Calculated properties

GGA-PBEsol run on GeCdZn2O4 in Pm finished: volume per atom = 12.9 Å^3/atom
vdW-DF-cx run on AlClInP in R3m finished: effective mass of electrons = 0.37 m_0
SevenNet-0 (machine-learned potential) run on CuFe2S4 in Fd-3m, P = 1.5 GPa finished: volume per atom = 15.6 Å^3/atom
SevenNet-0 (machine-learned potential) run on S2Sc2Se in I-4m2 (remark: doubtful: the cell is unstable against strain in DFT) finished: C11 = 88.27 GPa, C12 = 41.49 GPa, C13 = 48.87 GPa, C33 = 124.9 GPa, C44 = -11.04 GPa
GGA-PBE run on Br2CdP2Y2 in R3m, biaxially strained by -0.75% in the (0001) plane finished: energy relative to the unstrained structure = 0.970 meV per atom, average in-plane stress (tensile positive) = -0.629 GPa
GGA-PBEsol run on N4Nb2TaTi in P4/mmm, P = 1.5 GPa finished: cell parameter a = 3.069 Å, lattice parameter c = 8.637 Å, density = 9.610 g/cm3, mean nearest-neighbour distance = 2.131 Å, min. N–1NN distance = 2.110 Å, maximum distance from N to its first-shell neighbors = 2.209 Å
GGA-PBE run on NTa in Fm-3m, lattice parameters set to CrN values finished: mean nearest-neighbour distance = 2.075 Å, average Ta-site bond length (6 nearest neighbors) = 2.075 Å
r2SCANh run on YAlO3 in P3m1 finished: calculated E_g = 4.39 eV
rVV10 run on C2GeSn3 in P3m1, P = 6 GPa finished: calculated E_g = 0.00 eV
GGA-PBE run on GeNiTi in Pnma, P = 6 GPa finished: volume per atom = 13.6 Å^3/atom
WC run on B6Gd in Pm-3m (remark: doubtful) finished: N(E) within ~0.2 eV of E_F = 0.115 states/eV per atom, spin polarization around the Fermi energy = 7.77 %
PET-OMat-S (machine-learned potential) run on P2Re in P63/mmc finished: volume per atom = 15.9 Å^3/atom
r²SCAN run on Hg2N2Zn in I4/mmm finished: N(E) within ~0.2 eV of E_F = 0.229 states/eV per atom
PET-MAD-S 1.6 (machine-learned potential) run on GaInN2 in P3m1, uniaxial [1-100] strain of +1.5%, laterally clamped finished: energy relative to the unstrained structure = 2.321 meV per atom, uniaxial stress (+ tensile, − compressive) = 3.705 GPa
WC run on Au3RbSe2 in P-3m1, +0.75% strain applied along the [0001] axis finished: volume per atom = 28.0 Å^3/atom; vs expt.: unstrained Au3RbSe2 (P-3m1): volume 28.17 Å³/atom (diffraction)
GGA-PBE run on B3Co4 in C2/c finished: calculated E_g = 0.00 eV
rev-vdW-DF2 run on Se2TaTe2W in P3m1, P = 8 GPa finished: calculated E_g = 0.00 eV
GGA-PBEsol run on TiNbN2 in P4/mmm (remark: doubtful: the k-mesh, or the interpolation on it, may be too coarse) finished: N(E) within ~0.2 eV of E_F = 0.461 states/eV per atom, mean Fermi speed = 7.707 10⁵ m/s
PET-OMAD-S (machine-learned potential) run on Cu2Te in I41/amd finished: E_f = 0.24 eV atom⁻¹; vs expt.: Cu2Te (phase not stated): formation enthalpy -10 kcal/mol (298 K)
GGA-PBE run on AuCuMn2Sb2 in Cm, +0.5% strain applied along the [001] axis finished: cell parameter a = 7.641 Å, unit-cell edge length b = 4.430 Å, lattice parameter c = 7.713 Å, density = 8.258 g/cm3, mean nearest-neighbour distance = 2.660 Å, min. Mn–1NN distance = 2.634 Å
GGA-PBEsol run on Pb2SSe in R-3m (remark: doubtful: it includes the strain energy of another functional's geometry) finished: E_f = -0.60 eV atom⁻¹
PET-OMat-S (machine-learned potential) run on CrMnTe2 in Pnnm, biaxially strained by -0.75% in the (001) plane finished: volume per atom = 23.1 Å^3/atom
r²SCAN run on FeMnO6Pb2 in P4/mmm (remark: doubtful: it includes the strain energy of another functional's geometry) finished: E_f = -1.50 eV atom⁻¹
GW (G0W0@PBE) run on CuAu-ordered AlAs2Ga finished: calculated E_g = 1.35 eV